Simulation summary

Within HSE06, monoclinic Ga2SrBa2AsP3 in Cm is found to have a theoretical direct band gap of 0.661 eV.
cubic LuKCs2Cl6 in Fm-3m was studied in PBEsol, where its theoretical direct band gap equals 5.161 eV.
Li4CaAs2 in R-3m was studied in r2SCANh, where its theoretical direct band gap equals 2.831 eV.
Experiment gives unstrained Si (diamond, Fd-3m) a smallest direct gap of 3.3 eV (300 K). Within QSGW, hexagonal diamond Si (under biaxial strain of +1% in the (11-20) plane) is found to have a theoretical direct band gap of 1.790 eV.
Within r2SCAN, trigonal GaInBP3 in P3m1 (under biaxial strain of -1% in the (0001) plane) is found to have a theoretical direct band gap of 0.491 eV.
rhombohedral BiRb2CsF6 in R3 (under biaxial strain of -1% in the (0001) plane) was studied in r2SCAN, where its theoretical direct band gap equals 5.344 eV.
orthorhombic PtSiS in Pca21 was studied in r2SCAN0, where its theoretical direct band gap equals 3.136 eV.
orthorhombic RhZnScO4 in Imma (under biaxial strain of +1.5% in the (100) plane) was studied in evGW0@r2SCAN, where its theoretical direct band gap equals 2.380 eV.
orthorhombic Al2TlIn2Sb5 in Imm2 (at a pressure of 1.5 GPa) was studied in HSE06, where its theoretical direct band gap equals 0.671 eV.
tetragonal AlGaScN3 in I4mm (uniaxial ε_[001] = +1.6%, ε_⊥ = 0) was studied in r2SCAN, where its theoretical direct band gap equals 1.266 eV.
Within DD-PBE0, monoclinic SnSi3Ge6 in Cm (at a pressure of 4 GPa) is found to have a theoretical direct band gap of 0.877 eV.
Within HSE06, monoclinic CsCl2 in C2/m (lattice fixed to that of CsBr2) is found to have a theoretical direct band gap of 3.813 eV.
rhombohedral Mg2STe in R3m was studied in r2SCAN, where its theoretical direct band gap equals 2.079 eV.
As measured, unstrained OsSbS (P21/c) has a band gap of 1.2 eV (powder, 300 K, handbook value). OsSbS in P21/c (on the lattice of FeSbS) was studied in DD-r2SCANH, where its theoretical direct band gap equals 2.114 eV.
rhombohedral Ge5S2Se2Te in R3m was studied in HSE06, where its theoretical direct band gap equals 0.884 eV and its m_h* (harmonic average over directions) equals 0.465 m_0.
Experiment gives MgZn2O3 (alloy, P63mc) a band gap of 3.99 eV (film, optical transmission). MgZn2O3 in P3m1 was studied in HSE06, where its theoretical direct band gap equals 2.837 eV.
Within HSE06, cubic NbInSr2O6 in Fm-3m is found to have a theoretical direct band gap of 5.263 eV.
Experimentally, Mg0.25Zn0.75O (alloy, wurtzite, P63mc) has a band gap of 3.8 eV (film, 300 K, optical absorption). Within PBEsol, tetragonal Zn3MgO4 in I4/mmm is found to have a theoretical direct band gap of 2.650 eV.
Within SCAN+rVV10, Ca4Cd2SbAsBi2 in Cm is found to have a theoretical direct band gap of 0.404 eV.
Experiment gives AlN (F-43m) a smallest direct gap of 5.93 eV (film, spectroscopic ellipsometry). AlN in F-43m (-1% uniaxial strain along [110]) was studied in GW (G0W0@HSE06), where its theoretical direct band gap equals 6.461 eV.
Within HSE06, rhombohedral ZnMgSe2 in R3m is found to have a theoretical direct band gap of 2.744 eV.
Within HSE06, orthorhombic Pd4Ba4Te3Se in Imm2 (+3% biaxial strain in (010), no Poisson relaxation) is found to have a theoretical direct band gap of 0.480 eV, a strain energy per atom of 23.06 meV per atom and an average in-plane stress (tensile positive) of 4.002 GPa.
Experiment gives NaInS1.5Se0.5 (alloy, R-3m) a band gap of 2.89 eV (optical reflectance). monoclinic In2Na2S3Se in C2 was studied in r2SCAN+SOC, where its theoretical direct band gap equals 2.346 eV.
Within LDA+U, trigonal Al2Mg2Se3Te2 in P-3m1 is found to have a theoretical direct band gap of 2.051 eV.
As measured, unstrained CdO (rock salt, Fm-3m) has a smallest direct gap of 2.3 eV. wurtzite CdO in P63mc (+4.5% biaxial strain in the (10-10) plane, other dimensions held) was studied in HISS, where its theoretical direct band gap equals 1.786 eV, its strain energy per atom equals 44.56 meV per atom and its average in-plane stress (tensile positive) equals 9.121 GPa.
Experiment gives Ga0.5In0.5P (alloy, F-43m) a band gap of 1.92 eV (298 K, totally disordered alloy, near 1:1 Ga:In). Within HSE06, CuAu-ordered GaInP2 in P-4m2 is found to have a theoretical direct band gap of 1.800 eV.
Within HSE12, Al3GaP3As in Pmm2 is found to have a theoretical direct band gap of 2.458 eV.
Within r2SCAN0, Cd2Ge2P3Sb in C2 is found to have a theoretical direct band gap of 1.826 eV.
Within HSEsol, rhombohedral Sb2Te3 in R-3m (+2.4% shear strain between [11-20] and [0001]) is found to have a theoretical direct band gap of 0.376 eV.
When Xe (Fm-3m) at ambient pressure is measured, the optical gap is 8.36 eV (n=1 exciton in VUV absorption). Within HSE06+D3, Xe in P63/mmc (at 4.5 GPa) is found to have a theoretical direct band gap of 7.728 eV.
Within DD-RSH-CAM, tetragonal TiZrBa2N4 in P4mm (under biaxial strain of -1.2% in the (001) plane) is found to have a theoretical direct band gap of 2.414 eV.
Within r2SCAN+D3(BJ), trigonal RhMgCsCl6 in P312 is found to have a theoretical direct band gap of 2.322 eV.